Ta2CoZn in P4/mmm was studied in HSE06, where its computed band-gap energy equals 0.00 eV. C18H8B2N4O4 in P-1 (1 GPa) was studied in HSE06+D3(BJ), where its computed band-gap energy equals 1.08 eV. Within HSE06, Na5AgAs2 in R-3m is found to have a computed band-gap energy of 0.90 eV. Within HSE06+D3(BJ), C13H10N4S5 in C2 (2 GPa) is found to have a computed band-gap energy of 0.98 eV. Within GW (G0W0 from r2SCAN), CdSiCl6 in R-3 is found to have a computed band-gap energy of 4.62 eV. In3AlP3As in P3m1 (ε_biax = -0.75% in the (0001) plane) was studied in TASK, where its computed band-gap energy equals 1.72 eV. Within GW (G0W0 from HSE06), La4Cu4O4SSe3 in P4mm (-0.8% uniaxial strain along [110]) is found to have a computed band-gap energy of 2.82 eV. Within optB86b-vdW, Pb2ZnSnS4 in R-3m (remark: doubtful: the gap is so narrow that the bands may be crossed or inverted) is found to have a computed band-gap energy of 0.05 eV. Within HSE12, Hf4GaSe8 in F-43m (at the lattice parameters of Hf4GaS8) is found to have a computed band-gap energy of 0.00 eV. Within DD-RSH-CAM, gallium monosulfide in Pnnm is found to have a computed band-gap energy of 3.04 eV. In the lab, GaS (β) shows a band gap of 2.5 eV (indirect). Within r2SCAN, Zr4MoN4 in I4/m (+1.5% biaxial strain in the (001) plane) is found to have a computed band-gap energy of 0.00 eV. Within GW (G0W0 from HSE06), SiGe4 in R-3m is found to have a computed band-gap energy of 1.00 eV. When Ge0.8Si0.2 (diamond, random alloy, Fd-3m) is measured, the band gap is 0.85 eV (300 K). Within LDA, InAl2Sb3 in Imm2 is found to have a computed band-gap energy of 0.96 eV. CaCuO2 in Cmmm (under uniaxial strain of +1.5% in the [001] direction, other dimensions fixed) was studied in PBEsol, where its computed band-gap energy equals 0.00 eV. When unstrained CaCuO2 (P4/mmm) is measured, the band gap is 1.5 eV. Within r2SCAN, BaLaTi2N5 in P4/mmm (on the lattice of BaLaTi2O5) is found to have a computed band-gap energy of 0.00 eV. Hf2PtGe in P21/m (+1.5% biaxial strain in the (001) plane) was studied in PBEsol, where its computed band-gap energy equals 0.00 eV. ordered VS1.5Se0.5 in P3m1 was studied in vdW-DF-cx, where its computed band-gap energy equals 0.00 eV. PdPt4Ni3 in I4/mmm was studied in HSE06, where its computed band-gap energy equals 0.00 eV. Within PBEsol+D3, LaP in Pm-3m is found to have a computed band-gap energy of 0.00 eV. Within PBEsol+DMFT, MnB4 in Pnnm (+0.75% uniaxial strain along [100]) is found to have a computed band-gap energy of 0.00 eV. C5H5BO4 in P21/c (ε_biax = +2.4% in the (001) plane) was studied in DD-RSH-CAM, where its computed band-gap energy equals 5.47 eV. Within PBEsol, U2N2Se in P-3m1 is found to have a computed band-gap energy of 0.00 eV. ordered In0.6Al0.4P in R3m (ε_biax = -2% in the (11-20) plane) was studied in HSE06, where its computed band-gap energy equals 1.62 eV. Experiment gives In0.6Al0.4P (alloy, P63mc) a band gap of 2.23 eV (nanostructure, 300 K, photoluminescence). Within r2SCAN, Sc3Zn4Si4 in Immm (-3.6% uniaxial strain along [010], other dimensions held) is found to have a computed band-gap energy of 0.00 eV.